SrBa2PbTeSe3 (No. 6) by r2SCAN+rVV10 → mean electron effective mass 0.42 electron masses
MgZn3O4 (Cmmm), -2.4% uniaxial strain along [100] by PBE0 → theoretical band gap 3.9 eV [measured: MgZn3O4 (alloy, P63mc): band gap = 3.83 eV (film, optical absorption)]
BaPb5Sr2Ta4O18 (P-6) by r2SCAN+rVV10 → hole mass (harmonic mean over directions) 1.192 m_e, energy of mixing from Ba3SrTa2O9 and Pb3SrTa2O9 in the P63/m structure -6.427 meV/atom
MoPAs (Cmc21) by r2SCAN → lattice constant a 3.203 Å, lattice constant b 11.51 Å, lattice constant c 5.154 Å, density 7.055 g/cm³, mean distance to the nearest neighbour 2.354 Å, shortest distance from P to its first shell of neighbours 2.291 Å
GdSiO (C2/m) by r2SCAN → largest spin moment on one atom 6.905 μB
ordered HgS0.25Se0.75 (No. 115) by PBEsol → volume 28 Å³ per atom
intermetallic SrIn5 (No. 191), +3.38% shear deformation between [11-20] and [0001] by HSE06 → density of states within about 0.2 eV of the Fermi level 0.486 states/eV per atom, energy relative to the unstrained cell 1.868 meV/atom, shear stress 0.610 GPa
Sr2CuO2F2 (No. 139) by vdW-DF2 → volume 15 Å³ per atom